DFT results

r2SCAN predicts that MgHgS2 (P-4m2) (+1% biaxial strain in the (001) plane) has a calculated band gap of 1.5 eV.
MACE-MPA-0 (machine-learned potential) predicts that RuIrGeTi (P4mm) has a lowest optical phonon at the zone centre (negative if imaginary) of 89.97 cm⁻¹.
PW91 gives WMoGe (P3m1) (remark: doubtful) a density of states within about 0.2 eV of the Fermi level of 0.717 states/eV per atom.
PET-OMAD-S (machine-learned potential) predicts that Na2HgO2 (I4/mmm) (remark: without LO-TO splitting) has a highest zone-center phonon frequency of 625 cm-1.
PBEsol gives delafossite silver indium oxide ((0001) in-plane biaxial strain of +0.5%) a volume of 15 Å³/atom. When unstrained AgInO2 (R-3m) is measured, the volume is 14.63 Å³/atom (diffraction).
PBEsol predicts that LaCuO2 (C2/m) (remark: doubtful: it relaxed to a cell whose proportions differ from the given one's by over 8%) has a bulk modulus of 110 GPa. In experiments on LaCuO2 (delafossite, rhombohedral, R-3m), the bulk modulus is 154 GPa (powder, high-pressure XRD).
PBE gives cubic diamond (carbon) a shear modulus (Hill average) of 516.1 GPa, a Young's modulus (Hill average) of 1109 GPa, an elastic constant C11 of 1048 GPa, an elastic constant C12 of 127.5 GPa and an elastic constant C44 of 557.2 GPa. Experimentally, it has a shear modulus of 534.3 GPa (diamond, Brillouin scattering), a Young's modulus of 1140 GPa (diamond, indenter), a C11 of 1079 GPa (diamond, single crystal, 298 K), a C12 of 125 GPa (diamond, single crystal, 298 K, adiabatic) and a C44 of 577.6 GPa (diamond, single crystal, 13C enriched (13C fraction 0.992), Brillouin scattering).
PBE gives ordered Mg0.5Zn0.5S0.5Se0.5 (R3m) a calculated band gap of 1.7 eV.